{"formula": "CoBe2", "sg": "Cmcm", "xc": "r2SCAN", "volume [Å³/atom]": 8.3}
{"formula": "Cs3SrNp2O9", "sg": "P3m1", "xc": "r2SCAN+U", "volume [Å³/atom]": 17.8}
{"formula": "BaMgSe2", "sg": "Pnma", "xc": "r2SCAN+rVV10", "volume [Å³/atom]": 28.1}
{"formula": "FePdBr5", "sg": "C2/c", "xc": "r2SCAN+U+rVV10", "volume [Å³/atom]": 30.7}
{"formula": "C9H5O5Re", "sg": "P-1", "xc": "r2SCAN+rVV10", "volume [Å³/atom]": 11.5, "expt.": "volume = 12.25 Å³/atom (183 K, diffraction)"}
{"formula": "Tl5AuCl4", "sg": "I4/m", "xc": "r2SCAN+rVV10", "volume [Å³/atom]": 30.3}
{"formula": "NiGeTe", "sg": "Pmn21", "xc": "r2SCAN", "volume [Å³/atom]": 19.1}
{"formula": "CsTlNiBr4", "sg": "P2_1/m", "xc": "r2SCAN+U+rVV10", "volume [Å³/atom]": 33.2}
{"formula": "Rb2KPaS4", "sg": "P2/m", "xc": "r2SCAN+rVV10", "volume [Å³/atom]": 30.0}
{"formula": "La2Ru2B2C", "sg": "C2/m", "xc": "r2SCAN", "volume [Å³/atom]": 16.9}
{"formula": "Ba5Sr", "sg": "Cm", "xc": "r2SCAN", "volume [Å³/atom]": 65.3}
{"formula": "Ca2Ir2GaGe3", "sg": "Cm", "xc": "r2SCAN", "volume [Å³/atom]": 18.9}
{"formula": "HfTiZn4", "sg": "Pmmm", "xc": "r2SCAN", "volume [Å³/atom]": 15.8}
{"formula": "Tl2MoOF5", "sg": "I4mm", "xc": "r2SCAN+U+rVV10", "volume [Å³/atom]": 17.3}
{"formula": "FrNaCdSe2", "sg": "I-4m2", "xc": "r2SCAN+rVV10", "volume [Å³/atom]": 30.7}
{"formula": "SrHgI2", "sg": "R-3m", "xc": "r2SCAN+rVV10", "volume [Å³/atom]": 44.8}